With r²SCAN+rVV10, we obtain for β-SnS (space group Cmcm) a heat of formation of -0.50 eV per atom. In experiments on SnS (Pnma), the formation enthalpy is -100 kJ/mol, or -0.52 eV per atom.
With r²SCAN, we obtain for BaSr$_3$Pt$_5$ (space group P-62m) a heat of formation of -0.71 eV per atom.
Calculations on Cu4IrO4 (space group Immm) with r²SCAN yield a heat of formation of -0.56 eV per atom.
With r²SCAN, we obtain for Cu7MnFe10O24 (space group C2/m) a heat of formation of -1.37 eV per atom.
With r²SCAN+rVV10, we obtain for InAlSe$_2$S (space group P3m1) a heat of formation of -0.85 eV per atom.
Calculations on Al$_2$WO$_6$ (space group P4$_2$/mnm) with r²SCAN+U yield a heat of formation of -2.86 eV per atom.
Calculations on MnGeO$_4$ (space group I4$_1$md) with HSE06 yield a heat of formation of -1.66 eV per atom.
Calculations on In$_2$Ge$_3$Sb$_2$ (space group R-3m) with r²SCAN+rVV10 yield a heat of formation of 0.09 eV per atom.
With r²SCAN+rVV10, we obtain for MgSc$_2$TaS$_6$ (space group C2/m) a heat of formation of -1.78 eV per atom.
Calculations on NiAl$_2$O$_3$(O$_2$) (space group C2/c) with r²SCAN+U yield a heat of formation of -2.33 eV per atom.
Calculations on L10 FePt (space group P4/mmm) with r²SCAN yield a heat of formation of -0.34 eV per atom. Experimentally, it has a formation enthalpy of -45.9 kJ/mol (give or take 0.02).
Calculations on Mn$_4$Fe$_3$Sb$_3$ (space group P-3m1) with r²SCAN+rVV10 yield a heat of formation of -0.08 eV per atom.